Calculated properties

With GGA-PBEsol, we obtain for Ti2Nb3CrN6 (P3m1) (-1% uniaxial strain along [11-20]) a lattice constant a of 3.017 Å, a lattice constant c of 14.88 Å, a density of 7.271 g/cm³, a mean distance to the nearest neighbour of 2.112 Å, a shortest distance from Cr to its first shell of neighbours of 2.052 Å and a longest distance from Cr to its first shell of neighbours of 2.067 Å.

As measured, MnPtGe (P-62c) has a saturation moment per atom of 1.1 μB (powder, 1.8 K, SQUID magnetometry). With GGA-PBE, we obtain for the manganese platinum germanide MnPtGe (P63/mmc) (FM) a net magnetic moment of 1.20 μB per atom.

Calculations on the Ir-Co compound IrCo2 (P3m1) (-0.5% [1-100] uniaxial strain) with GGA-PBE yield a density of states within about 0.4 eV of the Fermi level of 1.156 states/eV per atom, a largest spin moment on one atom of 1.716 μB, an energy relative to the unstrained cell of 0.368 meV/atom and a uniaxial stress, positive in tension of -1.851 GPa.

As measured, InN (wurtzite, P63mc) has a density of 6.916 g/cm³ (X-ray density). With GGA-PBEsol, we obtain for rock-salt InN (Fm-3m) a density of 8.560 g/cm³ and a lattice constant a of 4.641 Å.